First-principles data

PET-OMat-S (machine-learned potential) run on WCu5 (space group Amm2) finished: volume = 13 Å³/atom
LAK run on As1 Ga1 In5 Sb5 (space group P3m1) finished: volume = 35 Å³/atom
DFT-LDA run on Al3 B1 N2 Sb2 (space group Pm) finished: volume = 16 Å³/atom
DFT (PBEsol) run on Ir3 Sn4 (space group C2/m), uniaxial strain ∥ [100]: -3.6% finished: volume = 20 Å³/atom
DFT (PBEsol) run on MnV2S2Se2 (space group C2/m), spins parallel finished: volume = 15 Å³/atom
PET-OMAD-S (machine-learned potential) run on In1 Nb1 O8 P2 (space group C2/m), 3 GPa finished: volume = 14 Å³/atom
r2SCAN meta-GGA run on Ba3 Fe1 O9 Sn2 (space group P-3m1) finished: volume = 14 Å³/atom
DFT (PBEsol) run on Cu4Zn2SnGeSe8 (space group C2), at 1 GPa finished: volume = 22 Å³/atom
vdW-DF3-opt1 run on Ag8 Ni1 (space group I4/mmm) finished: volume = 16 Å³/atom
r2SCAN meta-GGA run on cubic CdTiO3 finished: volume = 11 Å³/atom; vs lab value: volume = 10.55 Å³/atom (diffraction)
PET-OMat-S (machine-learned potential) run on La1 N4 Sm3 (space group Pm-3m), uniaxial strain ∥ [110]: -2.4% finished: volume = 17 Å³/atom
PET-OMAD-S (machine-learned potential) run on C4 Ge2 Si1 Sn1 (space group I-4) finished: volume = 12 Å³/atom
DFT (PBEsol) run on Ni6 Pd1 Pt1 (space group Cm) finished: volume = 12 Å³/atom
r²SCAN+rVV10 run on Br (space group I4/mmm) finished: volume = 28 Å³/atom; vs lab value: Br (Cmce): volume = 31.89 Å³/atom (5 K, diffraction)
DFT (PBEsol) run on Nb2O5 (space group Pmma) finished: volume = 12 Å³/atom; vs lab value: Nb2O5 (C2/c): volume = 11.91 Å³/atom (diffraction)
SOGGA run on Ta3CrAl2C2 (space group P3m1), +3% biaxial strain in the (0001) plane finished: volume = 14 Å³/atom